Computed values

| compound | symmetry | measured | theory | real part of the refractive index | refractive index anisotropy (Δn) |
|---|---|---|---|---|---|
| Tl2SiF6 | Fm-3m | refractive index = 1.546 (powder, at 589 nm, grain immersion in white light) | r2SCAN, of the electrons alone, at long wavelengths | 1.594 | 0.000 |
| HfZnF6 | Fm-3m | - | r2SCAN, of the electrons alone, at long wavelengths | 1.440 | 0.000 |
| HgRb2Te2 | Ibam | - | r2SCAN, of the electrons alone, at long wavelengths | 2.220 | 0.360 |
| NaBe2BO3F2 | R32 | - | r2SCAN, of the electrons alone, at long wavelengths | 1.479 | 0.082 |
| Al2O3 | Cmc21 | Al2O3 (corundum, R-3c): size of the birefringence = 0.008 (single crystal, visible); Al2O3 (sapphire, R-3c): refractive index = 1.77 (visible) | r2SCAN, of the electrons alone, at long wavelengths | 1.742 | 0.018 |
| ZnCa2P2 | Pmmn | - | r2SCAN, of the electrons alone, at long wavelengths | 2.963 | 0.190 |
| B2O3-I | - | refractive index = 1.648 (hexagonal, at 589 nm), size of the birefringence = 0.033 (hexagonal) | r2SCAN, of the electrons alone, at long wavelengths | 1.641 | 0.018 |
| BaLiCl3 | I4/mcm | - | r2SCAN, of the electrons alone, at long wavelengths | 1.760 | 0.039 |
| Ta4K4Si3O18 | P-43m | - | r2SCAN, of the electrons alone, at long wavelengths | 1.887 | 0.000 |
| BaLiP | P-6m2 | - | r2SCAN, of the electrons alone | 2.770 | 0.395 |
| NaZrO4B | Pnma | - | r2SCAN, of the electrons alone, at long wavelengths | 1.786 | 0.290 |
| CoP2 | P2_1/c | - | r2SCAN, of the electrons alone, at long wavelengths | 4.598 | 0.216 |
| langasite-type TaGa3Ba3Si2O14 | - | - | r2SCAN, of the electrons alone, at long wavelengths | 1.820 | 0.044 |
| LiBF4 | I-4 | - | r2SCAN, of the electrons alone, at long wavelengths | 1.245 | 0.001 |
| Ti2CaBaO6 | Amm2 | - | r2SCAN, of the electrons alone, at long wavelengths | 2.198 | 0.151 |
| ZnBaSiO4 | I-4 | - | r2SCAN, of the electrons alone, at long wavelengths | 1.723 | 0.016 |